Sr2Rh4NiSb3 (P-4m2, no. 115) | PBEsol | cell volume per atom: 20.3 Å³ per atom
C14H9I (Pnma, no. 62), P = 3 GPa | r2SCAN+D3(BJ) | cell volume per atom: 9.6 Å³ per atom; vs expt.: C14H9I (Pnma) at ambient pressure: volume 11.48 Å³/atom (293 K, diffraction)
TaNbC2 (P-6m2, no. 187), P = 5 GPa | PBEsol | cell volume per atom: 10.8 Å³ per atom
C13H10N4O5 (C2, no. 5), -1.5% biaxial strain parallel to (010) | HSE06+D3 | cell volume per atom: 9.6 Å³ per atom; vs expt.: unstrained C13H10N4O5 (C2): volume 9.89 Å³/atom (120 K, diffraction)
ZrTi3O8 (Pm), -1.2% uniaxial strain along [010] | SG4 | cell volume per atom: 12.0 Å³ per atom
Co6PtPd (P4/mmm), +3.6% uniaxial strain along [110] | PBEsol | cell volume per atom: 11.8 Å³ per atom
HfTi2Ga4 (Immm) | PBEsol | cell volume per atom: 16.1 Å³ per atom
Ca2V3O8 (C2/m, no. 12), +1.5% biaxial strain parallel to (001) | SevenNet-l3i5 (machine-learned potential) | cell volume per atom: 12.7 Å³ per atom
FeSi-type ZrSb | TM | cell volume per atom: 22.2 Å³ per atom
kesterite copper zinc silicon sulfide (I-4, no. 82) | HSE12s | cell volume per atom: 18.4 Å³ per atom; vs expt.: Cu2ZnSiS4 (Pmn21): volume 18.26 Å³/atom (296 K, diffraction)
HfNi6Ge6 (P6/mmm, no. 191), +1.5% biaxial strain parallel to (0001) | r2SCAN | cell volume per atom: 13.5 Å³ per atom
Nb15In (Pm-3m) | r2SCAN | cell volume per atom: 18.2 Å³ per atom
BeZn2Se2Te (P3m1, no. 156) | HSE06 | cell volume per atom: 22.9 Å³ per atom
HfZrTi6Mn4 (I4/mmm, no. 139) | r2SCAN | cell volume per atom: 15.4 Å³ per atom
In3Al2Sb3As2 (Cm, no. 8), P = 1.5 GPa | SevenNet-0+D3(BJ) (machine-learned potential) | cell volume per atom: 28.9 Å³ per atom
Sn9Si2C (P3m1, no. 156) | GFN1-xTB (tight binding) | cell volume per atom: 27.9 Å³ per atom
Co3Pt2Ni (P3m1, no. 156) | SevenNet-l3i5 (machine-learned potential) | cell volume per atom: 13.0 Å³ per atom
Mn6AlGe (P-6m2, no. 187) | MACE-MPA-0 (machine-learned potential) (remark: not the ground state) | cell volume per atom: 12.0 Å³ per atom
Cu2SnTe3 (Imm2, no. 44) | r2SCAN | cell volume per atom: 28.7 Å³ per atom
L12 Ni3Sn (Pm-3m), +0.5% biaxial strain in the (001) plane | PBEsol | cell volume per atom: 12.5 Å³ per atom; vs expt.: unstrained Ni3Sn (Pm-3m): volume 13.03 Å³/atom (diffraction)
Ni5In2Bi (I4/mmm) | PBEsol | cell volume per atom: 14.4 Å³ per atom
K2TiPoO6 (Fm-3m, no. 225) | SCAN | cell volume per atom: 12.9 Å³ per atom
MgPbSSe (R3m, no. 160) | PBEsol | cell volume per atom: 22.9 Å³ per atom
magnesium scandium selenide (I-4, no. 82) | PBEsol | cell volume per atom: 28.5 Å³ per atom